DFT (r2SCAN) run on Os2B (space group P63/mmc), no spin finished: theoretical VBM–CBM gap = 0.0 eV
r2SCANh run on orthorhombic BeAl₂SeS₃ (space group Pnma, #62) finished: theoretical VBM–CBM gap = 3.4 eV
DD-RSH-CAM with spin-orbit coupling run on Cs2RbAlBr6 (space group Fm-3m) finished: theoretical VBM–CBM gap = 6.5 eV
hybrid DFT (HSE06) run on monoclinic NiCrO(AsO₄) (space group C2/c, #15) finished: theoretical VBM–CBM gap = 3.5 eV
r2SCAN+rVV10 run on Pt2CuZn (space group I4/mmm) finished: theoretical VBM–CBM gap = 0.0 eV
hybrid DFT (HSE06) run on rhombohedral Bi₄Te₃Se₃ (space group R3̄m, #166) finished: theoretical VBM–CBM gap = 0.7 eV
DD-r2SCANH with spin-orbit coupling run on Th(SeO3)2 (space group C2/c) finished: theoretical VBM–CBM gap = 7.2 eV
r2SCAN+U run on monoclinic FeOs₂O₆ (space group C2, #5) finished: theoretical VBM–CBM gap = 0.0 eV
r2SCAN+rVV10 run on orthorhombic BiTh₂ON (space group Cmme, #67) finished: theoretical VBM–CBM gap = 0.7 eV
hybrid DFT (HSE06) run on K2CrCl4 (space group I4/mmm) finished: theoretical VBM–CBM gap = 0.7 eV
DFT (r2SCAN) run on orthorhombic neodymium chromite (remark: 4f levels left out) finished: theoretical VBM–CBM gap = 2.5 eV [experimental value: optical gap = 3.1 eV (at room temperature, from a Tauc plot of absorption, on a polycrystal)]
hybrid DFT (HSE06) run on Li3Zr4As5 (space group P-3m1) finished: theoretical VBM–CBM gap = 0.0 eV
hybrid DFT (HSE06) run on zavaritskite (BiOF) (space group P4/nmm) finished: theoretical VBM–CBM gap = 4.5 eV [experimental value: band gap = 3.4 eV]
HSEsol run on CdZnSiTe4 (space group I-4) finished: theoretical VBM–CBM gap = 1.8 eV
hybrid DFT (HSE06) run on monoclinic K₂PdBr₂Cl₂ (space group C2, #5) finished: theoretical VBM–CBM gap = 3.0 eV
hybrid DFT (HSE06) run on LiBe3AlO5 (space group R3m) finished: theoretical VBM–CBM gap = 9.1 eV
hybrid DFT (HSE06) run on monoclinic trifluorosilane (SiHF₃) (space group P2₁/c, #14) finished: theoretical VBM–CBM gap = 10.0 eV
r2SCAN+rVV10 run on TlCrSe2 (space group R3m) finished: theoretical VBM–CBM gap = 0.0 eV
hybrid DFT (HSE06) run on Li4NbS2Cl3 (space group R-3m) finished: theoretical VBM–CBM gap = 1.4 eV
r2SCAN+U run on triclinic Bi₂CoFeO₆ (space group P1, #1) finished: theoretical VBM–CBM gap = 1.3 eV
r2SCAN+U run on BaFeTeO6 (space group C2221) finished: theoretical VBM–CBM gap = 0.4 eV
DD-RSH-CAM with spin-orbit coupling run on Li2SrCaH6 (space group P4/mmm) finished: theoretical VBM–CBM gap = 3.2 eV
hybrid DFT (HSE06) run on NaPF6 (space group R-3) finished: theoretical VBM–CBM gap = 10.1 eV
GW (G₀W₀@r2SCAN) run on orthorhombic potassium hydrogen sulfate (KHSO₄) (space group Pna2₁, #33) finished: theoretical VBM–CBM gap = 9.7 eV
hybrid DFT (HSE06) run on tetragonal CsFeF₄ (space group P4/mmm, #123) finished: theoretical VBM–CBM gap = 4.9 eV
B3LYP run on rock salt rubidium fluoride finished: theoretical VBM–CBM gap = 7.7 eV [experimental value: band gap = 10.3 eV (NaCl structure)]
r2SCAN+rVV10 run on PdSc6I10 (space group P-1) finished: theoretical VBM–CBM gap = 0.6 eV
DFT (r2SCAN) run on cubic Cs₃RbI₄ (space group Im3̄m, #229) finished: theoretical VBM–CBM gap = 4.2 eV
hybrid DFT (HSE06) run on tetragonal barium diuranate (BaU₂O₇) (space group I4₁/amd, #141) finished: theoretical VBM–CBM gap = 4.0 eV
DFT (r2SCAN) run on rhombohedral SrLa₃Al₈ (space group R3m, #160) finished: theoretical VBM–CBM gap = 0.0 eV
hybrid DFT (HSE06) run on orthorhombic Tl₂PdSe₂ (space group Pbam, #55) finished: theoretical VBM–CBM gap = 0.1 eV
hybrid DFT (HSE06) run on YAuO2(SeO4) (space group C2/m) finished: theoretical VBM–CBM gap = 3.3 eV